First-principles data

Crystal	Space group	System	Theory	Remark	Calculated minimum direct energy gap [eV]	experimental value
4H-silicon carbide	-	+2% isotropic strain within the (112̄0) plane	PBE0@PBE	-	4.858	unstrained SiC (3C, F-43m): smallest direct gap = 6.0 eV (298 K)
PbTiO₂S	Pmm2, orthorhombic	-	PBEsol	doubtful	0.835	-
ordered Mg₀.₅Zn₀.₅O	P6̄m2, hexagonal	-	HSE06@PBE	-	3.858	Mg0.5Zn0.5O (alloy, P63mc): band gap = 4.5 eV (film)
Mg₅ZnO₆	C2/m, monoclinic	+3% [001]/[010] shear strain	PBEsol+U	-	4.136	-
In₂Al₂AsPSb₂	Pmm2, orthorhombic	-1.5% [100] uniaxial strain	PBE0	-	1.318	-
ZrSnSSe₃	-	2D sheet	PBE	doubtful: the gap is so narrow that the bands may be crossed or inverted	0.580	-
Sb₂Se₂Te	R3̄m, rhombohedral	+1% isotropic strain within the (0001) plane	PBE0@PBE	-	0.837	-
ordered KCl₀.₅Br₀.₅	R3̄m, rhombohedral	-	PBE	-	4.499	-